{"compound": "rhombohedral AlAgSe2", "space_group": "R-3m, rhombohedral", "method": "PET-OMat-S+D3(BJ) (machine-learned potential)", "volume [Å3/atom]": 22.7, "observed": "AlAgSe2 (I-42d): volume = 23.83 Å³/atom (diffraction)"}
{"compound": "TiSe2", "space_group": "P42/mnm", "method": "HISS", "volume [Å3/atom]": 22.4, "observed": "TiSe2 (P-3m1): volume = 21.60 Å³/atom (diffraction)"}
{"compound": "monoclinic MoVTiTe6", "space_group": "Cm, monoclinic", "method": "vdW-DF-C09", "volume [Å3/atom]": 25.0}
{"compound": "cubic Mo2TaZr", "space_group": "Fm-3m, cubic", "method": "MACE-MPA-0 (machine-learned potential)", "volume [Å3/atom]": 17.8}
{"compound": "orthorhombic Nb5Al", "space_group": "Cmmm, orthorhombic", "system": "at 7.5 gigapascals", "method": "DFT-PBEsol", "volume [Å3/atom]": 16.5}
{"compound": "trigonal MoReS3Te", "space_group": "P3m1, trigonal", "system": "at 1.5 gigapascals", "method": "r2SCAN+D3(BJ)-ATM", "volume [Å3/atom]": 18.8}
{"compound": "rhombohedral ZnSiN2", "space_group": "R3m, rhombohedral", "method": "BLYP+D3(BJ)", "volume [Å3/atom]": 10.6}
{"compound": "trigonal Zn3Cd3Se5Te", "space_group": "P3m1, trigonal", "method": "PBEsol+D3", "volume [Å3/atom]": 25.8}
{"compound": "SnPbTi2O6", "space_group": "P4mm", "method": "DFT (LDA)", "remark": "doubtful: it relaxed to a cell whose proportions differ from the given one's by over 8%", "volume [Å3/atom]": 12.2}
{"compound": "tetragonal ordered Sc0.75In0.25N", "space_group": "I4/mmm, tetragonal", "method": "DFT-PBEsol", "volume [Å3/atom]": 11.5}
{"compound": "rhombohedral WO2", "space_group": "R3m, rhombohedral", "method": "r2SCAN+D3(BJ)", "volume [Å3/atom]": 11.4, "observed": "WO2 (P21/c): volume = 11.09 Å³/atom (diffraction)"}
{"compound": "Y4LiZn", "space_group": "P4/mmm", "method": "MACE-MPA-0 (machine-learned potential)", "volume [Å3/atom]": 26.9}
{"compound": "SrBiBO4", "space_group": "C2/m", "method": "SevenNet-l3i5 (machine-learned potential)", "volume [Å3/atom]": 14.6}
{"compound": "monoclinic KRb3Cs2At6", "space_group": "Cm, monoclinic", "method": "DFT-r2SCAN", "volume [Å3/atom]": 56.0}
{"compound": "Pb3Zn3Se5Te", "space_group": "P3m1", "method": "DFT (LDA)", "volume [Å3/atom]": 29.0}
{"compound": "orthorhombic AgKCsF5", "space_group": "Pmmm, orthorhombic", "method": "PET-MAD-S 1.6 (machine-learned potential)", "volume [Å3/atom]": 19.9}
{"compound": "Ba3Mg2As4", "space_group": "C2/m", "system": "at 3 GPa", "method": "SOGGA", "volume [Å3/atom]": 26.7}
{"compound": "Zn3Si", "space_group": "Pmm2", "method": "DFT-r2SCAN", "volume [Å3/atom]": 15.0}
{"compound": "β-WB", "method": "PET-OMat-S (machine-learned potential)", "volume [Å3/atom]": 10.5, "observed": "WB (I41/amd): volume = 10.27 Å³/atom (diffraction)"}
{"compound": "BaAgCl6", "space_group": "R-3m", "method": "PET-MAD-S 1.6 (machine-learned potential)", "volume [Å3/atom]": 26.3}
{"compound": "rhombohedral RuNb2Ti2", "space_group": "R-3m, rhombohedral", "method": "rev-vdW-DF2", "volume [Å3/atom]": 16.4}
{"compound": "Hf4CO3", "space_group": "Pm-3m", "method": "DFT-HSE06", "volume [Å3/atom]": 11.8}
{"compound": "chalcopyrite CuBSe2", "space_group": "I-42d, tetragonal", "system": "-1.5% axial strain in the [110] direction", "method": "PET-MAD-S 1.6 (machine-learned potential)", "volume [Å3/atom]": 16.8}
{"compound": "Ga2Al3P4As", "space_group": "Imm2", "system": "at 2 GPa", "method": "DFT-r2SCAN", "volume [Å3/atom]": 20.4}
{"compound": "tetragonal GaZnTiHf", "space_group": "I-4m2, tetragonal", "method": "DFT-r2SCAN", "volume [Å3/atom]": 16.6}
{"compound": "tetragonal Ag3Zr2", "space_group": "P4/nmm, tetragonal", "method": "DFT-HSE06", "volume [Å3/atom]": 19.4}
{"compound": "tetragonal Al2Au2Y", "space_group": "I4/mmm, tetragonal", "method": "DFT-r2SCAN", "volume [Å3/atom]": 19.6}
{"compound": "tetragonal NbTi2Si2", "space_group": "P4/mbm, tetragonal", "system": "+3% axial strain in the [110] direction", "method": "PET-OMat-S (machine-learned potential)", "volume [Å3/atom]": 15.8}
{"compound": "orthorhombic Ti2NbCN2", "space_group": "Amm2, orthorhombic", "method": "SevenNet-0 (machine-learned potential)", "volume [Å3/atom]": 10.6}
{"compound": "rock-salt ZrC", "space_group": "Fm-3m", "system": "+1% uniaxial strain along [111]", "method": "HSEsol", "volume [Å3/atom]": 12.8, "observed": "unstrained ZrC (Fm-3m): volume = 12.98 Å³/atom (298 K, diffraction)"}
{"compound": "BaLaSi2Ge2", "space_group": "P-3m1", "method": "DFT-PBEsol", "volume [Å3/atom]": 23.8}
{"compound": "trigonal YCaLiF6", "space_group": "P3, trigonal", "method": "DFT-r2SCAN", "volume [Å3/atom]": 11.4}